γ-VH2 (Fm-3m), no spin
functional: r²SCAN
cell volume per atom: 6.1 Å3/atom
lab value: VH2 (Fm-3m): volume = 6.49 Å³/atom (diffraction)

MgNiAl5 (Pmma)
functional: r²SCAN
cell volume per atom: 16.2 Å3/atom

GeTeS (I-42d)
functional: r2SCAN+rVV10
cell volume per atom: 30.4 Å3/atom

Ruddlesden-Popper SrLa2Al2O7 (I4/mmm)
functional: HSE
cell volume per atom: 12.0 Å3/atom

PdRu2O4 (Ima2)
functional: r²SCAN
cell volume per atom: 11.3 Å3/atom

LaCu3O2(CO3) (P3m1)
functional: r2SCAN+rVV10
cell volume per atom: 14.9 Å3/atom

KSrTiOsO6 (F-43m)
functional: r2SCAN+U
cell volume per atom: 11.9 Å3/atom

In2SnTe (R3m)
functional: r2SCAN+rVV10
cell volume per atom: 36.0 Å3/atom

Ca3TiO4 (R-3m)
functional: r2SCAN+U
cell volume per atom: 12.8 Å3/atom

CaTaWC (Cmcm)
functional: r²SCAN
cell volume per atom: 20.0 Å3/atom

Ge3As6S (P2/m)
functional: r2SCAN+rVV10
cell volume per atom: 25.3 Å3/atom

Lu2B4O9 (P-1)
functional: r²SCAN
cell volume per atom: 8.9 Å3/atom

ordered W0.875Mo0.125 (R-3m)
functional: r²SCAN
cell volume per atom: 15.9 Å3/atom

Sr3LaWN5 (C2/c)
functional: r²SCAN
cell volume per atom: 17.8 Å3/atom

GaSe (P42/ncm)
functional: r2SCAN+rVV10
cell volume per atom: 23.0 Å3/atom
lab value: GaSe (P63/mmc): volume = 24.13 Å³/atom (diffraction)

Sc2InN2 (P-3m1)
functional: r²SCAN
cell volume per atom: 18.0 Å3/atom

U2Os3Ir (P63/mmc)
functional: r²SCAN
cell volume per atom: 17.8 Å3/atom

CaCr6Sn (Pmma)
functional: r²SCAN
cell volume per atom: 17.4 Å3/atom

NiAl3Ge3 (P4/nmm)
functional: r²SCAN
cell volume per atom: 17.1 Å3/atom

BeAl3B6O13(OH)3 (R3m)
functional: r²SCAN
cell volume per atom: 7.0 Å3/atom

La12CoNiSb10Te2 (Pmm2)
functional: r²SCAN
cell volume per atom: 32.7 Å3/atom

BiGaCl6 (Cm)
functional: rev-vdW-DF2
cell volume per atom: 29.9 Å3/atom

La2GeTe4 (P4/mmm)
functional: r2SCAN+rVV10
cell volume per atom: 33.0 Å3/atom

CsMg(BF4)3 (R-3)
functional: r²SCAN
cell volume per atom: 14.0 Å3/atom